DFT results

We ran the bands' velocities (r²SCAN, with PBEsol's spin-orbit correction) on B2 TiOs (Pm-3m) (spin-orbit: if heavy) and found that its plasma energy ħω_p (r2SCAN) is 3.89 eV. We ran r2SCAN on H1 V2 (C2/m) and found that its plasma energy ħω_p (r2SCAN) is 5.66 eV, its ρ(300 K) for 8 nm × 8 nm wire from r2SCAN is 25.2 uOhm cm, its r2SCAN electron-phonon resistivity at 77 K in the Ziman approximation is 2.03 uOhm cm, its Drude momentum relaxation time at T = 300 K calculated with r²SCAN is 7.0 fs, its temperature coefficient of the phonon-limited resistivity at 300 K in r2SCAN is 0.405 % per K and its ratio of the largest to the smallest principal resistivity calculated with r2SCAN is 1.55. When ScIr2In (Fm-3m) (spin-orbit: if heavy) is calculated with the bands' velocities (r²SCAN, with PBEsol's spin-orbit correction), the plasma energy ħω_p (r2SCAN) is 2.47 eV. We ran r2SCAN on Ga4 Sm9 (I4/m) and found that its plasma energy ħω_p (r2SCAN) is 1.84 eV, its ρ(300 K) for 8 nm × 8 nm wire from r2SCAN is 215.4 uOhm cm, its r2SCAN electron-phonon resistivity at 77 K in the Ziman approximation is 48.44 uOhm cm, its Drude momentum relaxation time at T = 300 K calculated with r²SCAN is 6.5 fs, its temperature coefficient of the phonon-limited resistivity at 300 K in r2SCAN is 0.342 % per K and its electrical resistivity anisotropy ratio (max/min) is 1.89. We ran the bands' velocities (r²SCAN, with PBEsol's spin-orbit correction) on Pd1 Te1 (R3m) (spin-orbit: if heavy) and found that its plasma energy ħω_p (r2SCAN) is 3.63 eV. When C49 HfSi2 (Cmcm) (spin-orbit: if heavy) is calculated with the bands' velocities (r²SCAN, with PBEsol's spin-orbit correction), the plasma energy ħω_p (r2SCAN) is 3.85 eV. In the lab, HfSi2 (Cmcm) shows a plasma energy of 1.5 eV (Drude parameters from optical data collated by Nava et al.).